Calculated properties

DFT (PBEsol) run on Zr8N2O [C2/m], (010) surface, 7.6 Å film finished: surface energy = 2.20 J/m2
SCAN+rVV10 run on Au2RhSc3 [P4/mmm, #123], neutral scandium vacancy (next to 4 Au, 4 Rh and 6 Sc), periodic cell with 24 atoms finished: DOS near EF (about ±0.4 eV) = 0.628 states/eV per atom
r2SCAN+rVV10 run on Bi2MnMgS4Br2(100) surface [C2/m, #12], 12.5-Å-thick slab (remark: not the ground state) finished: net spin moment = 0.50 μB per atom
r2SCAN+rVV10 run on chalcopyrite AIS, substitutional chromium impurity at the indium site, 1 out of 10 (remark: doubtful: the run may have ended in a false, metastable or unconverged electronic or spin state) finished: theoretical widest gap in the density of states around EF = 0.484 eV, theoretical electronic gap between occupied and empty levels = 0.000 eV [experiment: undoped AgInS2 (I-42d): band gap 1.87 eV (300 K)]
DFT (r2SCAN) run on NbHf2C3 [P-3m1, #164] finished: DOS near EF (about ±0.2 eV) = 0.246 states/eV per atom
DFT-LDA run on SnHf8 [I4/mmm, #139] (remark: doubtful: it includes the strain energy of another functional's geometry) finished: formation energy = -0.10 eV/atom
MACE-MPA-0 (machine-learned potential) run on ULi3O4(100) surface [I4/mmm, #139], 8.9-Å-thick slab finished: surface energy = 0.46 J/m2
DFT-LDA run on Li2RbAsCl6 [R-3, #148] finished: hole conductivity effective mass (directional harmonic mean) = 3.422 m0
DFT (r2SCAN) run on AlCuPtIr [F-43m, #216], neutral platinum vacancy, 32 atoms per supercell, pure elements as reference finished: E_form = 1.73 eV
MEAM (force field) run on Ni12Co5Fe [Cmmm, #65] finished: bulk modulus B = 199 GPa
DFT (PBEsol) run on Ag2AuGaF6 [C2/m] finished: frequency of the lowest Γ-point optical mode (negative values denote imaginary frequencies) = 60.73 cm⁻¹
GW (G0W0 from r2SCAN) run on KHgTlTe [F-43m], (110) surface, 8.5 Å film (remark: doubtful: the cells may differ in a second way, such as a distortion that only some of them made, so their differences needn't come from the stated change) finished: theoretical smallest valence-to-conduction band gap at the same k-point = 2.021 eV
AM05 run on ordered BeSe0.25Te0.75 [P-4m2, #115], substitutional phosphorus impurity at the selenium site, 1 out of 8 (remark: doubtful: it includes the strain energy of another functional's geometry) finished: substitution energy E_sub = 1.74 eV
hybrid DFT (HSE06) run on GaPd2Sr [R-3m, #166], neutral gallium vacancy (site 1 of 2), 48 atoms per supercell, pure elements as reference (remark: doubtful: it includes the strain energy of another functional's geometry) finished: E_form = 2.05 eV
DFT (r2SCAN) run on Hf6Si2P(10-10) surface [P-62m, #189], 12.4-Å-thick slab finished: mean nearest-neighbour distance = 2.695 angstrom, slab thickness between the outermost nuclei = 10.89 angstrom, shortest nearest-neighbor distance = 2.603 angstrom
MS0 run on CuPd14Mn [P4/mmm, #123] finished: DOS near EF (about ±0.4 eV) = 1.099 states/eV per atom, spin polarization ratio near the Fermi energy = -10.53 %, highest spin moment of any atom = 4.153 Bohr magnetons
r2SCAN+rVV10 run on CBiO3 [R-3m, #166], freestanding sheet, 1 ML finished: electron affinity = 2.86 eV
DFT (r2SCAN) run on Cu2NiPd(10-10) surface [R-3m, #166], 4.5-Å-thick slab finished: DOS near EF (about ±0.2 eV) = 0.652 states/eV per atom, spin polarization ratio near the Fermi energy = -44.80 %, highest spin moment of any atom = 0.911 Bohr magnetons
rVV10 run on SiBiTe3 [R-3, #148] finished: second-order elastic constant C13 = 15.81 GPa, second-order elastic constant C33 = 29.77 GPa, second-order elastic constant C44 = 12.47 GPa, νH = 0.279
hybrid DFT (HSE06) run on Cu4PtPd3 [Im-3m, #229] (remark: doubtful: it includes the strain energy of another functional's geometry) finished: formation energy referenced to the Pm-3m phases of PdCu and PtCu = -5.279 meV/atom
DFT-LDA run on In3GaP3Sb [Amm2] finished: theoretical energy band gap = 0.16 eV
DFT (r2SCAN) run on LuYCsBr7 [Amm2, #38] (remark: doubtful) finished: hole conductivity effective mass (directional harmonic mean) = 3.184 m0
CHGNet 0.3.0 (machine-learned potential) run on AlIn3N3P(11-20) surface [P3m1, #156], 5.3-Å-thick slab finished: surface energy = 0.46 J/m2
r2SCAN+SOC run on L12 Rh3V, substitutional molybdenum impurity at the vanadium site, 1 out of 8 finished: substitution energy E_sub = 0.75 eV
DFT (PBEsol) run on B2 CoTi [Pm-3m, #221], substitutional silver impurity at the titanium site, 6.25% Ag-doped finished: DOS near EF (about ±0.4 eV) = 1.041 states/eV per atom, spin polarization ratio near the Fermi energy = 9.35 %, total spin magnetic moment of the cell = 7.19 Bohr magnetons, highest spin moment of any atom = 0.689 Bohr magnetons
DFT (r2SCAN) run on Cu5NiCo [I4mm, #107], substitutional aluminum impurity at the nickel site, 1 out of 5 finished: cell length a = 2.493 angstrom, c-axis lattice parameter = 25.44 angstrom, ⟨dNN⟩ (dopant site, 12-fold coordination) = 2.522 angstrom, change in average atomic volume = 0.778 %
hybrid DFT (HSE06) run on Cs2KRhCl6 [Fm-3m], neutral Cs vacancy, 40-atom cell, from the pure elements (remark: doubtful: it includes the strain energy of another functional's geometry) finished: E_form = 5.56 eV
hybrid DFT (HSE06) run on RuHf2Si2 [C2/m, #12] finished: DOS near EF (about ±0.2 eV) = 0.262 states/eV per atom
hybrid DFT (HSE06) run on Ni7PdFe4 [P-1, #2], neutral iron vacancy (next to 3 Fe and 9 Ni), periodic cell with 24 atoms finished: DOS near EF (about ±0.4 eV) = 0.297 states/eV per atom, spin polarization ratio near the Fermi energy = -29.27 %, total spin magnetic moment of the cell = 34.47 Bohr magnetons, highest spin moment of any atom = 3.409 Bohr magnetons
OFR2 run on SrTiPt2Al [I-4m2], Sn substituting for Al, 1 in 5 (remark: doubtful: it includes the strain energy of another functional's geometry) finished: substitution energy E_sub = 0.54 eV
r2SCAN+rVV10 run on Ni2Pt4Fe3(100) surface [C2/m, #12], 7.8-Å-thick slab finished: net spin moment = 1.45 μB per atom
HISS run on Ru5WSc4(110) surface [P4/mmm, #123], 6.6-Å-thick slab finished: WF = 4.31 eV